{"compound": "Janus SnSSe", "space_group": "P3m1", "method": "r²SCAN+rVV10", "remark": "doubtful: it includes the strain energy of another functional's geometry", "formation energy from the elements [eV atom⁻¹]": -0.5}
{"compound": "rutile GeO2", "method": "r2SCAN", "theoretical largest Eg near the Fermi energy [eV]": 2.514, "theoretical energy gap between occupied and unoccupied states [eV]": 2.514, "measured": "band gap 4.68 eV (rutile)"}
{"compound": "monoclinic MoSSe", "space_group": "Pm", "system": "nanosheet, layer number N = 1", "method": "PBE0@PBE", "theoretical electronic band gap [eV]": 2.9, "measured": "MoSSe (Janus 1H monolayer, P3m1): optical gap 1.75 eV (monolayer, 77 K, photoluminescence)"}
{"compound": "trigonal Zn2Cd2Se3Te", "space_group": "P3m1", "system": "neutral Cd vacancy (next to 4 Se), 32-atom host supercell", "method": "PBE", "total spin moment per cell [Bohr magnetons]": 0.002, "largest on-site spin moment [Bohr magnetons]": 0.000}
{"compound": "orthorhombic SiSn", "space_group": "Pmma", "method": "PBE", "lattice constant a [Å]": 4.211, "b-axis lattice constant [Å]": 4.297, "c lattice constant [Å]": 6.126, "density [g/cm³]": 4.398, "mean nearest-neighbour (NN) spacing [Å]": 2.542, "mean interatomic distance between tin and its 4 nearest neighbouring atoms [Å]": 2.710}
{"compound": "TiIrSi2", "space_group": "Pmn21", "system": "(100) surface, 5.9 Å film", "method": "PBE", "work function φ [eV]": 4.6}
{"compound": "Ge5S2Te3", "space_group": "Cm", "system": "(010) surface, 8.0 Å film", "method": "PBE", "remark": "doubtful: it includes the strain energy of another functional's geometry", "specific surface energy [J/m2]": 0.2}
{"compound": "rhombohedral Bi2Te2S", "space_group": "R3m", "method": "HSE06@PBE", "theoretical electronic band gap [eV]": 1.0, "measured": "Bi2Te2S (R-3m): band gap 0.22 eV (polycrystal, from the Seebeck coefficient against temperature)"}
{"compound": "KSnAs", "system": "thin (10-10)-oriented layer, thickness of about 7 Å, with substitution of the outermost As by Bi", "method": "r2SCAN", "work function φ [eV]": 3.2}
{"compound": "GeSi5C5Sn", "space_group": "P3m1", "system": "Al substituting for Si (site 1 of 5), 1 in 20", "method": "vdW-DF-C09", "mean density of states in a window of roughly ±0.4 eV centred on EF [states/eV per atom]": 0.095}
{"compound": "trigonal ZnGeN2", "space_group": "P3m1", "system": "Bi substitutional on Zn, 25% Bi doping", "method": "PBEsol", "theoretical energy gap between occupied and unoccupied states [eV]": 0.000}
{"compound": "rhombohedral Ga3In2Sb5 (11-20)", "space_group": "R3m", "system": "4.4 Å thick layer", "method": "PBEsol", "mean nearest-neighbour (NN) spacing [Å]": 2.660, "separation of the film's two opposite outermost atomic planes [Å]": 3.124, "minimum interatomic distance [Å]": 2.603}
{"compound": "cubic NiO (001)", "space_group": "Fm-3m", "system": "6.1 Å thick layer", "method": "PET-OMat-S (machine-learned potential)", "remark": "not the ground state", "specific surface energy [J/m2]": 0.9}
{"compound": "orthorhombic MgCdHgTe3", "space_group": "Imm2", "method": "PBEsol", "wavenumber of the lowest-lying optical phonon at the Brillouin zone centre (negative if imaginary) [1/cm]": 26.12}
{"compound": "Te", "space_group": "Pm-3m", "system": "(001) surface, 6.4 Å film", "method": "PBE", "specific surface energy [J/m2]": 0.2}
{"compound": "monoclinic TaSbO5", "space_group": "Pm", "system": "neutral O vacancy (next to 2 Sb and 1 Ta), supercell size: 28 atoms, reference: pure elements", "method": "LDA", "E_form [eV]": 4.0}